Computed values

[MS-B86bl] Ca2 Rh3 Zn1 (R-3m, rhombohedral): formation energy = -0.38 eV/atom
[r2SCAN+D3(BJ)] Rb2SnTeO6 (R3) (remark: doubtful: it includes the strain energy of another functional's geometry): formation energy = -1.69 eV/atom
[SOGGA] Na2 Ni1 O4 Zn1 (P2/m, monoclinic): formation energy = -1.22 eV/atom
[WC] Bi3 Sb1 Se2 Te4 (R3m, rhombohedral) (remark: doubtful: it includes the strain energy of another functional's geometry): formation energy = -0.23 eV/atom
[HSE06+D3(BJ)] In4BiSb3S4 (P1): formation energy = -0.42 eV/atom
[r2SCAN] Cl1 Cs1 O6 Ti1 (P312, trigonal): formation energy = -1.05 eV/atom
[OFR2] ScZn2 (P6/mmm): formation energy = -0.40 eV/atom
[PBEsol] In4 N3 P1 (I-42m, tetragonal): formation energy = 0.02 eV/atom
[r2SCAN+rVV10+SOC] HfCuSn (P-6m2): formation energy = -0.27 eV/atom
[MACE-MPA-0 (machine-learned potential)] Au2Cu2SnIn (I4mm): formation energy = -0.10 eV/atom
[MACE-MPA-0 (machine-learned potential)] Al3 Co1 Mn2 (P4/mmm, tetragonal): formation energy = -0.41 eV/atom
[WC] Li2MgH4 (I4/mmm): formation energy = -0.26 eV/atom
[HSE06] CeTaSbO (P4/nmm): formation energy = -1.95 eV/atom
[vdW-DF2] In1 Na2 O4 Y1 (P2/m, monoclinic): formation energy = -2.51 eV/atom
[WC] HgCd2STe2 (C2) (remark: doubtful: it includes the strain energy of another functional's geometry): formation energy = -0.29 eV/atom
[WC] Au1 Ge1 Sr2 (Amm2, orthorhombic) (remark: doubtful: it includes the strain energy of another functional's geometry): formation energy = -0.63 eV/atom
[mBEEF] Ag4 Br5 Fr1 (Immm, orthorhombic): formation energy = -0.73 eV/atom
[rVV10] Bi1 O3 Y1 (R-3, rhombohedral): formation energy = -2.54 eV/atom
[SOGGA] AlSiS3 (P-31m) (remark: doubtful: it includes the strain energy of another functional's geometry): formation energy = -0.82 eV/atom
[r2SCAN] Cu1 Rh1 Sc1 Zr1 (F-43m, cubic): formation energy = -0.57 eV/atom
[PBEsol] F3 Ge3 O4 P1 (P1, triclinic): formation energy = -1.91 eV/atom
[MACE-MPA-0+D3(BJ) (machine-learned potential)] Ba1 Bi2 Ca1 Zn1 (Cmc2_1, orthorhombic): formation energy = -0.72 eV/atom
[PBEsol] Cd1 N2 W1 (P6_3mc, hexagonal): formation energy = -0.23 eV/atom
[SCAN] Mo1 Nb1 Ru1 Ti1 (F-43m, cubic): formation energy = -0.40 eV/atom
[rSCAN] Ga1 In1 Lu1 Y1 (P4mm, tetragonal): formation energy = -0.59 eV/atom
[HSE06] Ag1 Cu1 (P6_3/mmc, hexagonal): formation energy = 0.35 eV/atom
[PBEsol] Pd3 Ta1 (Pmmn, orthorhombic): formation energy = -0.51 eV/atom; vs experiment: Pd3 Ta1 (I4/mmm): formation enthalpy -144.4 kJ/mol (direct synthesis calorimetry at 1473 K)
[PBEsol] MnOsAl (P4/nmm): formation energy = -0.21 eV/atom
[PBEsol] CaMgTl2Cl6 (R-3): formation energy = -1.71 eV/atom
[PBEsol] Nb1 Pt1 Ta2 (P4/mmm, tetragonal): formation energy = -0.34 eV/atom
[MACE-MPA-0 (machine-learned potential)] Na2 O8 Pb1 Se2 (R-3m, rhombohedral): formation energy = -1.29 eV/atom
[WC] Mo2 N3 V1 (R32, rhombohedral): formation energy = -0.83 eV/atom